First-principles data

crystal, space group, case, experimental value, functional, remark, result
B2 FeV, -, -, "ordered moment = 0.9 μB (for Fe, ordered alloy, sublattice average, slight atomic disorder, neutron diffraction)", DFT (LDA), -, mean density of states in a window of roughly ±0.2 eV centred on EF 1.479 states/eV per atom; mean carrier speed at the Fermi energy 2.599 10⁵ m/s; spin polarization P close to the Fermi level 57.02 %; largest single-site spin moment (m_max) 0.744 μ_B
CuFe₈Ni₃, P-3m1, -, -, WC, doubtful, theoretical band-gap energy 0.0 eV
AlBiCa₂O₆, Fm-3m, P = 6 GPa, -, DFT-r2SCAN, -, cell parameter a 7.749 Å; crystallographic density Dx 5.883 g cm⁻³; mean nearest-neighbour distance 2.047 Å; mean bond length between the Ca site and its 12 nearest neighbours 2.741 Å
AgCuO, Cmcm, -, -, DFT (LDA), -, theoretical Eg (direct) 0.980 eV
CuSe, Cmcm, "+1.6% biaxial strain in the (001) plane, other dimensions held", -, vdW-DF-C09, -, theoretical band-gap energy 0.0 eV
TaNbC2, Imm2, -, -, PET-OMAD-S (machine-learned potential), -, formation enthalpy -0.3 eV/atom
lanthanum aluminum oxide (LaAlO₃), R-3, -, LaAlO3 (Pm-3m): volume = 11.08 Å³/atom (diffraction), RPBE, -, V/N 13 Å³/atom
CoSiTi, Pnma, in the unit cell of ScCoSi, -, DFT-PBE, -, mean nearest-neighbour distance 2.451 Å; mean bond length between the Ti site and its 16 nearest neighbours 2.985 Å
chalcopyrite copper gallium selenide, I-42d, under biaxial strain of -1.5% in the (001) plane, unstrained CuGaSe2 (I-42d): highest zone-centre phonon = 257 cm⁻¹ (polarised infrared reflectivity), PET-OMAD-S+D3(BJ) (machine-learned potential), without LO-TO splitting, highest Γ-point phonon frequency 259 cm⁻¹
O₄TiW, Cmmm, under biaxial strain of +1% in the (010) plane, -, MACE-MPA-0 (machine-learned potential), doubtful: it relaxed to a cell whose proportions differ from the given one's by over 8%, strain energy Es 2.814 meV/atom; average in-plane stress (tensile positive) 3.849 GPa
Al₂As₃Ga₄P₃, Pm, -, -, DFT-PBEsol, -, V/N 21 Å³/atom
O₆Pb₂SnTi, P4/mmm, -, -, DFT-PBEsol, -, formation enthalpy -1.9 eV/atom
BO₅PbV, P3₁, -, -, PBE+U, -, cell parameter a 7.364 Å; length of lattice vector c 7.016 Å
Sc2GeSiO7, Cm, -1.6% biaxial strain in the (001) plane, -, DFT-PBEsol, -, cell parameter a 6.359 Å; unit-cell parameter b 8.467 Å; length of lattice vector c 4.886 Å; crystallographic density Dx 3.900 g cm⁻³; mean nearest-neighbour distance 1.749 Å; shortest Si–neighbor distance in the first coordination shell 1.602 Å
Heusler Ni₂SnV, Fm-3m, -, volume = 13.74 Å³/atom (diffraction), DFT-PBEsol, -, V/N 13 Å³/atom
Ge6Si5C, P3m1, -2.4% biaxial strain in the (11-20) plane, -, SevenNet-0 (machine-learned potential), -, strain energy Es 9.382 meV/atom; average in-plane stress (tensile positive) -3.117 GPa
Br₃CsCu₂, Cmcm, -1% strain applied along the [010] axis, "Br3CsCu2 (Cmcm): a = 9.871, b = 12.348, c = 5.813 Å (diffraction, on the paper's own axes)", DFT-r2SCAN, -, cell parameter a 9.682 Å; unit-cell parameter b 12.50 Å; length of lattice vector c 5.798 Å; crystallographic density Dx 4.731 g cm⁻³; mean nearest-neighbour distance 2.671 Å; shortest Cs–neighbor distance in the first coordination shell 3.681 Å
antimony(III) sulfide (Sb₂S₃), -, nanosheet, -, DFT-PBEsol, -, mean nearest-neighbour distance 2.695 Å; z_max − z_min of the atomic positions 6.465 Å; cell parameter a 3.863 Å; mean first-shell distance ⟨R⟩ for the S site 2.758 Å
rock-salt AgCl, Fm-3m, +1.5% uniaxial strain along [110], "unstrained AgCl (face centered cubic, Fm-3m): density = 5.56 g/cm³", DFT-PBEsol, -, crystallographic density Dx 5.891 g cm⁻³; mean nearest-neighbour distance 2.715 Å; shortest Cl–neighbor distance in the first coordination shell 2.715 Å; longest Cl–X distance (X = first-shell neighbor) 2.728 Å; mean ε_trans -0.686 %
BaSrTi2O6, P4/mmm, at 3 GPa, -, DFT-PBE, -, V/N 12 Å³/atom
Al₃As₆BGa₂, P3m1, -, -, DFT-PBE, -, V/N 22 Å³/atom
Pb2TiRuO6, Pmm2, on the lattice of Ba2TiRuO6, -, DFT (LDA), doubtful, magnetization M 0.0 Bohr magnetons per atom
In3Al3N5P, P3m1, +0.8% biaxial strain in the (0001) plane, -, DFT-r2SCAN, -, cell parameter a 3.408 Å; length of lattice vector c 17.06 Å; crystallographic density Dx 5.094 g cm⁻³; mean nearest-neighbour distance 2.010 Å; shortest P–neighbor distance in the first coordination shell 2.417 Å; longest P–X distance (X = first-shell neighbor) 2.550 Å
Ba2ZrTiO6, Fm-3m, -0.5% uniaxial strain along [110], -, AM05, -, strain energy Es 0.285 meV/atom; σ_uniaxial (tensile > 0) -1.336 GPa
cubic perovskite lead metastannate, -, -, -, DFT-PBEsol, -, conduction-band effective mass 0.24 m_0
CuPt-ordered In2AsSb, R3m, -, -, WC, -, formation enthalpy -0.1 eV/atom
Mn₂Se₄Zn, Fd-3m, "+1.5% strain along [001], no Poisson relaxation", -, SevenNet-l3i5 (machine-learned potential), -, strain energy Es 1.178 meV/atom; σ_uniaxial (tensile > 0) 1.140 GPa
MoSeTe, R3m, +3% shear strain between [1-100] and [0001], -, DFT (LDA), -, hole eff. mass (directional harmonic avg.) 1.056 m_0
ordered CuGaS₁.₅Se₀.₅, C2, -, -, vdW-DF-C09, -, lowest ω_opt(Γ) (< 0 if imaginary) 61.15 cm⁻¹
RhRu₂, C2/c, -1.2% strain applied along the [001] axis, -, DFT (LDA), -, mean density of states in a window of roughly ±0.2 eV centred on EF 0.830 states/eV per atom; strain energy Es 2.948 meV/atom; σ_uniaxial (tensile > 0) -5.520 GPa
Co2NiSi6, Immm, -, -, DFT-r2SCAN, -, mean density of states in a window of roughly ±0.2 eV centred on EF 0.206 states/eV per atom
Nb₃Si₄Zr, Pm, P = 2 GPa, -, PET-MAD-S 1.6 (machine-learned potential), -, V/N 16 Å³/atom